DFT results

We ran PBE+D3(BJ) on tetragonal CdSnO₂ (space group P4mm) and found that its cell volume per atom is 17.0 Å³/atom.
We ran DFT-PBEsol on trigonal Mo₂Si₃C₅ (space group P3m1) and found that its cell volume per atom is 11.3 Å³/atom.
We ran PBE+D3(BJ) on WMo3S8 (space group Pmm2) (+1.6% biaxial strain in the (001) plane) and found that its cell volume per atom is 17.8 Å³/atom.
Measurements on NbN (P-6m2) at ambient pressure find a volume of 10.44 Å³/atom (diffraction). We ran DFT-PBEsol on WC-type NbN (space group P6̄m2) (at 9 GPa) and found that its cell volume per atom is 10.4 Å³/atom.
In experiments on AsI3 (R-3) at ambient pressure, the volume is 40.19 Å³/atom (diffraction). We ran r2SCAN+D3(BJ) on rhombohedral AsI₃ (space group R3̄) (at 1 GPa) and found that its cell volume per atom is 35.3 Å³/atom.
We ran EAM (force field) on Ag2AuAl (space group P3m1) (at 2.5 GPa) (remark: doubtful: it relaxed to a cell whose proportions differ from the given one's by over 8%) and found that its cell volume per atom is 16.7 Å³/atom.
When rhombohedral RhNi₄ (space group R3̄m) is calculated with DFT-PBEsol, the cell volume per atom is 11.2 Å³/atom.
Measurements on BAs (F-43m) find a volume of 13.63 Å³/atom (diffraction). When cubic BAs (space group F-43m) is calculated with DFT (LDA), the cell volume per atom is 13.3 Å³/atom.
As measured, unstrained VO2 (P21/c) has a volume of 9.79 Å³/atom (diffraction). We ran MACE-MPA-0 (machine-learned potential) on tetragonal VO₂ (space group I4/mmm) (+0.5% biaxial strain in the (100) plane) and found that its cell volume per atom is 24.5 Å³/atom.
When CrWHfN3 (space group P3m1) is calculated with PET-OMat-S (machine-learned potential) (remark: not the ground state), the cell volume per atom is 10.2 Å³/atom.
When HfSSe (space group P3m1) is calculated with PBE+D3(BJ) (remark: doubtful), the cell volume per atom is 22.9 Å³/atom.
When monoclinic Li₂TaNbO₆ (space group C2) is calculated with MACE-MPA-0 (machine-learned potential), the cell volume per atom is 12.6 Å³/atom.
When orthorhombic InCuO (space group Cmme) is calculated with SevenNet-0 (machine-learned potential), the cell volume per atom is 17.6 Å³/atom.
We ran AM05 on orthorhombic ZrTiH₂ (space group Pmmm) and found that its cell volume per atom is 11.2 Å³/atom.
We ran PBE+D3(BJ) on hexagonal CrVS₄ (space group P6̄m2) (-0.75% biaxial strain in the (0001) plane) and found that its cell volume per atom is 15.7 Å³/atom.
When rhombohedral Cr₃PO₇ (space group R3m) is calculated with DFT-PBEsol, the cell volume per atom is 11.3 Å³/atom.
When triclinic In₂GaAlP₂As₂ (space group P1) is calculated with PET-OMat-S (machine-learned potential), the cell volume per atom is 25.0 Å³/atom.
When monoclinic ZrTaVSi₆ (space group P2) is calculated with DFT-PBE, the cell volume per atom is 14.7 Å³/atom.
We ran DFT (LDA) on rhombohedral InGa₄P₄Sb (space group R3m) and found that its cell volume per atom is 22.3 Å³/atom.
When tetragonal Cs₂AuBiBr₆ (space group P4/mmm) (at 3 GPa) is calculated with WC, the cell volume per atom is 33.2 Å³/atom.
Measurements on SnSe (Fm-3m) find a volume of 27.27 Å³/atom (diffraction). When SnSe (space group Pm-3m) is calculated with DFT-PBEsol, the cell volume per atom is 23.4 Å³/atom.
When hexagonal WMoS₂Te₂ (space group P6̄m2) (+4.5% biaxial strain in the (0001) plane) is calculated with PBE+D3(BJ), the cell volume per atom is 21.9 Å³/atom.
When AgCuAl (space group P3m1) is calculated with PET-OMAD-S (machine-learned potential), the cell volume per atom is 14.6 Å³/atom.
Measurements on SrZrO3 (Pnma) find a volume of 13.79 Å³/atom (diffraction). When cubic SrZrO3 (space group Pm-3m) is calculated with RPBE, the cell volume per atom is 14.9 Å³/atom.